{"compound": "monoclinic Sr2HfSnO6", "space_group": "#12", "method": "DFT (LDA)", "mean atomic volume [Å³ per atom]": 13.0}
{"compound": "cubic MoAg", "space_group": "#221", "method": "PET-OMat-S (machine-learned potential)", "mean atomic volume [Å³ per atom]": 16.6}
{"compound": "orthorhombic In7NP3As3", "space_group": "#44", "system": "-0.75% equibiaxial strain in (001)", "method": "DFT-PBEsol", "mean atomic volume [Å³ per atom]": 24.7}
{"compound": "Ta", "space_group": "Im-3m", "method": "DFT-PBE", "mean atomic volume [Å³ per atom]": 18.2, "observed": "volume = 18.01 Å³/atom (diffraction)"}
{"compound": "rhombohedral Y3AlO6", "space_group": "#146", "method": "DFT-PBE", "mean atomic volume [Å³ per atom]": 12.9}
{"compound": "orthorhombic AuCuHgI4", "space_group": "#16", "method": "MACE-MPA-0 (machine-learned potential)", "mean atomic volume [Å³ per atom]": 37.6}
{"compound": "CdCr2Al2O7", "space_group": "C2/c", "method": "PBE+U", "mean atomic volume [Å³ per atom]": 13.3}
{"compound": "TaNbO5", "space_group": "P2/m", "system": "-0.5% biaxial strain in the (010) plane", "method": "PET-OMAD-S+D3(BJ) (machine-learned potential)", "mean atomic volume [Å³ per atom]": 12.0}
{"compound": "rhombohedral MgCdSnGeO6", "space_group": "#146", "method": "DFT-PBEsol", "mean atomic volume [Å³ per atom]": 11.2}
{"compound": "CdI2-type SnSe2", "method": "PBE+D3(BJ)", "mean atomic volume [Å³ per atom]": 25.6, "observed": "volume = 25.74 Å³/atom (diffraction)"}
{"compound": "cubic Hf3NbO8", "space_group": "#221", "system": "at 1.5 GPa", "method": "MACE-MPA-0 (machine-learned potential)", "mean atomic volume [Å³ per atom]": 10.8}
{"compound": "CuO", "space_group": "P63mc", "method": "DFT (LDA)", "mean atomic volume [Å³ per atom]": 10.6, "observed": "CuO (C2/c): volume = 9.85 Å³/atom (diffraction)"}